Calculated properties

CoPtSe4, Ga substituting for Co in a sheet, 1 in 6 by BEEF-vdW → mean density of states in a window of roughly ±0.4 eV centred on EF 0.798 states/eV per atom
Rh3Ta (#194) by r2SCAN+SOC (remark: doubtful: it includes the strain energy of another functional's geometry) → formation energy -0.6 eV/atom
ZrHfO3 (#12) by MACE-MPA-0 (machine-learned potential) → mean atomic volume 13 A^3/atom
Ta2ScLuO8 (#3), neutral tantalum vacancy (site 1 of 2), pure-element reservoirs, 24-atom supercell by WC (remark: doubtful: it includes the strain energy of another functional's geometry) → energy of formation 15.5 eV
AlIrO4(100) surface (#65), 9.3 Å thick film by r2SCAN-L → electron work function 7.0 eV
Sn3Pt12Sc (#123), neutral hydrogen interstitial, pure-element reservoirs, 32-atom supercell by rMS-RPBEl (remark: doubtful: it includes the strain energy of another functional's geometry) → energy of formation 0.7 eV
GaCu2PdSc4 (#166), neutral copper vacancy, pure-element reservoirs, 32-atom supercell by r2SCAN+D3(BJ) → energy of formation 1.1 eV
Cu2Fe2La3Si4 (#71), neutral boron interstitial, 33-site supercell by r2SCAN+rVV10 → mean density of states in a window of roughly ±0.4 eV centred on EF 0.582 states/eV per atom
SnAlBa2As (#11) by r2SCAN meta-GGA → mean atomic volume 36 A^3/atom
SnZr2 (#140) by GGA-PBEsol → mean density of states in a window of roughly ±0.2 eV centred on EF 0.515 states/eV per atom, G_Hill 71.22 GPa, VRH-averaged elastic modulus E 176.3 GPa, elastic stiffness coefficient c11 180.2 GPa, elastic stiffness coefficient c12 74.75 GPa, elastic stiffness coefficient c13 68.74 GPa
LaRb3Cl6(010) surface (#12), 8.0 Å thick film by HSE06 hybrid DFT → theoretical VBM–CBM gap 6.0 eV
Cu2B2S2TeSe (#5) by GGA-PBEsol (remark: doubtful) → average electronic part of the relative permittivity 10.26, long-wavelength refractive index n∞ averaged over polarisation directions 3.202
ordered Ba0.25Ca0.75Al2 (#8), neutral aluminum vacancy (site 1 of 6), 36-site supercell by GGA-PBEsol → mean density of states in a window of roughly ±0.4 eV centred on EF 0.513 states/eV per atom
ZrPd2In (P4/mmm), (110) surface, 7.2 Å film by PET-MAD-S 1.6 (machine-learned potential) → surface energy σ 1.2 J/m²
alpha-VNaO3 by vdW-DF2 → theoretical largest gap near EF 3.334 eV, theoretical gap between the highest occupied and lowest unoccupied levels 3.334 eV; vs experimental value: band gap = 3.1 eV (powder, 295 K, diffuse reflectance)
ZnMg2BN3 (#194), neutral nitrogen vacancy (5-fold site), 42-site supercell by GGA-PBEsol → theoretical largest gap near EF 1.018 eV, theoretical gap between the highest occupied and lowest unoccupied levels 0.000 eV
Al5Pd4Mn(110) surface (#123), 4.3 Å thick film by GGA-PBEsol → electron work function 4.8 eV
ZnBaO2 (#63) by r2SCAN+D3(BJ)-ATM → theoretical largest gap near EF 2.860 eV, theoretical gap between the highest occupied and lowest unoccupied levels 2.860 eV
Be2PN3 (#36), selenium atom occupying a nitrogen lattice site (next to 3 Be and 1 P), 1 of 18 replaced by r2SCAN+D3(BJ)-ATM → cell spin magnetic moment 1 Bohr magnetons, maximum spin magnetic moment on a single atom 0.148 Bohr magnetons
Al7AgCa2 (#21), cadmium atom occupying an aluminum lattice site (site 4 of 5), 1 of 21 replaced by r2SCAN meta-GGA (remark: doubtful: it includes the strain energy of another functional's geometry) → energy of substitution 0.1 eV
BaAuZnIn (R3m), (11-20) surface, 6.8 Å film by GGA-PBEsol (remark: doubtful) → mean density of states in a window of roughly ±0.2 eV centred on EF 0.733 states/eV per atom
NiPdGe (#129) by HSE06 hybrid DFT → mean density of states in a window of roughly ±0.4 eV centred on EF 0.141 states/eV per atom
AlCo6Ge (#123), neutral cobalt vacancy (site 3 of 3), pure-element reservoirs, 32-atom supercell by vdW-DF-C09 (remark: doubtful: it includes the strain energy of another functional's geometry) → energy of formation 0.5 eV
FeNi5W2 (I4/mmm) by WC → mean density of states in a window of roughly ±0.4 eV centred on EF 1.145 states/eV per atom
Al3Fe2Si (#227), copper atom occupying an aluminum lattice site, 1 of 12 replaced by r2SCAN+rVV10 → mean density of states in a window of roughly ±0.4 eV centred on EF 0.531 states/eV per atom
AlPtSr2 (#160), neutral platinum vacancy, 28-site supercell by r2SCAN meta-GGA → average outward movement of the atoms coordinating the defect site 0.148 angstrom, largest host-atom relaxation distance 0.149 angstrom
Re2CoO8 (#164), two-dimensional crystal, 2-layer slab by PBEsol+DMFT → max. long-lived d moment (PM state) 2.782 Bohr magnetons, highest instantaneous on-site magnetic moment of the d electrons 2.836 Bohr magnetons
Ag3Pd2Mg3 (#189) by r2SCAN meta-GGA → mean density of states in a window of roughly ±0.4 eV centred on EF 0.310 states/eV per atom
HfZrBi (Pnma), Mg substituting for Bi, 1 in 8 by r2SCAN+SOC (remark: doubtful: it includes the strain energy of another functional's geometry) → energy of substitution 1.8 eV
AuIn2 (Fm-3m), Ti substituting for In, 12.5% Ti by GGA-PBEsol → mean density of states in a window of roughly ±0.4 eV centred on EF 0.529 states/eV per atom, spin polarisation in the vicinity of the Fermi level 4.31 %, cell spin magnetic moment 0.261 Bohr magnetons, maximum spin magnetic moment on a single atom 0.179 Bohr magnetons
AlRh2Ta(100) surface (#139), 10.1 Å thick film by DFT-LDA → electron work function 4.9 eV
PdCuZnAl (F-43m), (110) surface, 6.3 Å film by BEEF-vdW (remark: doubtful: the k-mesh, or the interpolation on it, may be too coarse) → mean density of states in a window of roughly ±0.2 eV centred on EF 0.350 states/eV per atom